NbIrPb (space group F-43m)
functional: DFT-PBEsol
V/N: 20.3 A^3/atom

TiNb2Mo (space group Fm-3m)
functional: DFT-r2SCAN
V/N: 17.0 A^3/atom

Ta4WC2N3 (space group P3m1)
functional: DFT (LDA)
V/N: 10.6 A^3/atom

Ta2ZrV2N5 (space group P3m1)
functional: r2SCAN+SOC
V/N: 10.2 A^3/atom

Ag3BiS4 (space group I-42m)
functional: DFT (LDA)
V/N: 23.2 A^3/atom

ordered LaSn0.25Ge0.75 (space group Cm)
functional: DFT-HSE06
V/N: 28.2 A^3/atom

Pd5Sn7 (space group I4mm)
functional: PET-OMat-S (machine-learned potential)
V/N: 21.7 A^3/atom

Cs3Bi3Te2SSe3 (space group Cm)
functional: PET-OMat-S (machine-learned potential)
V/N: 36.9 A^3/atom

Ti3Mn (space group Immm)
functional: DFT-r2SCAN
V/N: 15.1 A^3/atom

VTa2W3 (space group P4/mmm)
functional: DFT-r2SCAN
V/N: 16.0 A^3/atom

LaCuAs (space group P-6m2)
functional: vdW-DF-C09
V/N: 21.3 A^3/atom

ordered Ta2.5Nb0.5Si2 (space group P4/m)
functional: PET-OMat-S (machine-learned potential)
V/N: 15.9 A^3/atom

TlAlF4 (space group P4/mmm)
functional: DFT-PBEsol
V/N: 14.1 A^3/atom
measured: volume = 14.23 Å³/atom (diffraction)

LaZn2InGe (space group Imm2)
functional: DFT (LDA)
V/N: 20.1 A^3/atom

MgPb2SnS4 (space group C2/m), at 3 GPa
functional: DFT-HSE06
V/N: 22.8 A^3/atom

NiSn (space group P6_3/mmc)
functional: DFT-HSE06
V/N: 16.9 A^3/atom
measured: volume = 18.18 Å³/atom (diffraction)

Ba2RhNbO6 (space group Fm-3m)
functional: AM05
V/N: 13.1 A^3/atom

Li2CdTiO4 (space group I-4)
functional: r2SCAN+D3(BJ)
V/N: 12.0 A^3/atom

half-Heusler TiPtGe (space group F-43m)
functional: SCAN
V/N: 17.1 A^3/atom

TiMo2 (space group Fd-3m)
functional: DFT-PBEsol
V/N: 16.4 A^3/atom

Rb2InBiCl6 (space group R3)
functional: SevenNet-l3i5 (machine-learned potential)
V/N: 35.8 A^3/atom

CaSn2S3 (space group I4/mmm), +0.5% uniaxial strain along [100]
functional: DFT-r2SCAN
V/N: 24.3 A^3/atom

Ca6AgAuSn4 (space group I4/mmm)
functional: DFT-PBEsol
V/N: 25.8 A^3/atom

GaAl3Bi4 (space group P-4m2)
functional: DFT-PBEsol
V/N: 32.0 A^3/atom

Ti6SeO5 (space group P-62m), +2% biaxial strain in the (10-10) plane
functional: N12
V/N: 10.8 A^3/atom

ZrNi5 (space group Cmmm)
functional: AM05
V/N: 11.9 A^3/atom

ZnWO4 (space group P2/c), +1% uniaxial strain along [010]
functional: MACE-MPA-0+D3(BJ) (machine-learned potential)
V/N: 11.4 A^3/atom
measured: unstrained ZnWO4 (P2/c): volume = 11.03 Å³/atom (diffraction)

HfTa3Si2 (space group Fmm2)
functional: DFT-r2SCAN
V/N: 16.5 A^3/atom

WMoS3Te (space group P3m1)
functional: rVV10
V/N: 20.3 A^3/atom

NiAl4Ge (space group P4/mmm)
functional: DFT (LDA)
V/N: 16.3 A^3/atom

Mn4Ru2AlGa5 (space group I4mm)
functional: DFT-r2SCAN
remark: not the ground state
V/N: 14.1 A^3/atom

CuZnInSe3 (space group Cm)
functional: DFT-HSE06
V/N: 24.3 A^3/atom